## PbCl4 (lead(IV) chloride) in C2/c, #15
r2SCAN+D3(BJ) results
volume per atom: 30.4 A^3/atom
observed: volume 30.40 Å³/atom (150 K, diffraction)

## AgNi2Zn in P4/mmm, #123
PBEsol results
volume per atom: 12.4 A^3/atom

## AgPt4Ti5 in Pmmm, #47
EAM (force field) results
compression modulus: 137 GPa

## C2N2S2Sn in P-1, #2
rVV10 results
calculated band gap E_g: 2.35 eV
observed: optical gap 3.37 eV (powder, diffuse reflectance)

## In3BPSb3 in R3m
PET-OMat-S (machine-learned potential) results
ΔE_f: 0.17 eV per atom

## ZrHfAlC in P-3m1
r2SCAN results
calculated density: 7.556 g/cm3
nearest-neighbor distance averaged over all atoms: 2.462 Å
lattice constant a: 3.291 Å
c-axis lattice parameter: 14.47 Å
average nearest-neighbor distance at the 3-coordinate Hf site: 2.271 Å

## NiRu2 in P-3m1, #164, (0001) in-plane biaxial strain of +2.4%, no out-of-plane cell relaxation
r2SCAN results
in-plane ρλ product: 4.002 10⁻¹⁶ Ω m²
ρλ product along [001]: 6.411 10⁻¹⁶ Ω m²
strain energy: 30.24 meV/atom
mean in-plane normal stress in the tension-positive convention: 14.94 GPa

## B2Co2La in I4/mmm, #139, at a pressure of 12 GPa
PBEsol results
volume per atom: 11.9 A^3/atom

## Ba2FN2 in C2/c, #15
r2SCAN+D3(BJ)+SOC results
volume per atom: 19.5 A^3/atom

## BeTe4Zn3 in P-43m, #215
PET-OMAD-S+D3(BJ) (machine-learned potential) results
volume per atom: 25.5 A^3/atom

## VRh in Cmmm, +3% biaxial strain in the (100) plane
r2SCAN results
min. optical phonon freq. at Γ (imag. as negative): 129.4 1/cm

## MoPd3 in P63/mmc, #194
PBEsol results
average DOS within approximately ±0.4 eV of the Fermi level: 0.970 states/eV per atom
isotropic shear modulus μ (Hill approximation): 93.85 GPa
polycrystalline Young's modulus (Hill): 248.9 GPa
single-crystal elastic constant C11: 386.7 GPa
single-crystal elastic constant C12: 186.6 GPa
single-crystal elastic constant C13: 146.5 GPa